Calculated properties

According to WC, a (010) slab of GeO$_4$Sn [Cmmm] (6.6 Å slab) has an ionisation energy of 7.61 eV.
At the PBE+D4 level, a (010) slab of Hg$_2$SeTe [Pmc2$_1$] (7.7 Å slab) shows an ionisation energy of 4.87 eV.
At the GGA-PBE level, the (11-20) surface of InGa2AlAs4 [R3m] (4.1 Å film) shows an ionisation energy of 5.30 eV.
At the GGA-PBE level, the (010) surface of In2AlSb2As [Imm2] (6.6 Å film) shows an ionisation energy of 4.60 eV.
According to GGA-PBEsol, a (11-20) slab of GdN$_3$Y$_2$ [P-3m1] (3.4 Å slab) has an ionisation energy of 2.47 eV.
According to GGA-PBE, a (10-10) slab of wurtzite OZn (8.4 Å slab) has an ionisation energy of 5.71 eV. Experimentally, it has an ionisation energy of 7.82 eV ((10-10) face).
At the HSE06@PBE level, a (110) slab of rutile GeO$_2$ (9.4 Å slab) shows an ionisation energy of 9.02 eV.
At the PBE+D3(BJ) level, a sheet of Hf3S3Te2Se [P31m] (1 layer) shows an ionisation energy of 4.86 eV.
At the HSE06@PBE level, a two-dimensional crystal of MoO$_6$W [Pmc2$_1$] (2-layer slab) (remark: doubtful) shows an ionisation energy of 9.96 eV.
At the rev-vdW-DF2 level, a sheet of rhombohedral GeSe [R3m] (2 layers) (remark: doubtful) shows an ionisation energy of 4.65 eV. Experiment gives GeSe (orthorhombic (GeS-type, Pnma)) an ionisation energy of 5.47 eV (photoemission).
At the revPBE+D3 level, a (110)-oriented film of N$_2$OSi$_2$ (thickness ≈ 14 Å) shows an ionisation energy of 6.55 eV.
At the PBEsol+D3 level, a (11-20) slab of As$_3$Ga$_5$P$_2$ [R3m] (3.9 Å slab) shows an ionisation energy of 5.27 eV.